r²SCAN+U run on CsPuI₆ (No. 2) finished: volume = 49 Å³/atom
r²SCAN run on Ti₆Nb₃Au (No. 11) finished: volume = 17 Å³/atom
r²SCAN run on Sc₃Cr₂Mn₇ (No. 5) finished: volume = 17 Å³/atom
r²SCAN run on Hf₂Ni₃Cu₂ (No. 12) finished: volume = 14 Å³/atom
r²SCAN run on Y3Sc7Ni4 (C2/m) finished: volume = 22 Å³/atom
r²SCAN run on Hf₂Pd₂Zn₃ (No. 12) finished: volume = 16 Å³/atom
r²SCAN run on Hf₃Mo₃AsP₂ (No. 189) finished: volume = 16 Å³/atom
r²SCAN run on RbCu2SnF8 (P-1) finished: volume = 16 Å³/atom
r²SCAN+U run on LuVF7 (P21/m) finished: volume = 14 Å³/atom
r²SCAN+rVV10 run on C₁₃H₁₂ClN₃O₄ (No. 15) finished: volume = 9 Å³/atom
r²SCAN run on YFeCoB2 (I-4m2) finished: volume = 12 Å³/atom
r²SCAN run on Ti₆Ru₇Al₁₆ (No. 225) finished: volume = 15 Å³/atom
r²SCAN run on SrHfS₃ (No. 11) finished: volume = 24 Å³/atom
r²SCAN run on Na₃GaS₃ (No. 14) finished: volume = 22 Å³/atom [measured: volume 22.40 Å³/atom (diffraction)]
r²SCAN run on Sc₈Te₄Se₃S (No. 166) finished: volume = 22 Å³/atom
r²SCAN run on Mg3Au2 (P-3m1) finished: volume = 20 Å³/atom
r²SCAN run on MgGa6Al (P4/mmm) finished: volume = 19 Å³/atom
r²SCAN+rVV10 run on Rb₃ScAs₂ (No. 72) finished: volume = 36 Å³/atom
r²SCAN+U+rVV10 run on MnBr₄ (No. 13) finished: volume = 27 Å³/atom
r²SCAN run on Pd₄AuAl (No. 65) finished: volume = 15 Å³/atom
r²SCAN run on LaAgGa5 (P4/mmm) finished: volume = 21 Å³/atom
r²SCAN run on Sr₃IrAg (No. 12) finished: volume = 35 Å³/atom
r²SCAN run on CuScSe₂ (No. 62) finished: volume = 21 Å³/atom
r²SCAN+rVV10 run on NaPbAuS₂ (No. 13) finished: volume = 24 Å³/atom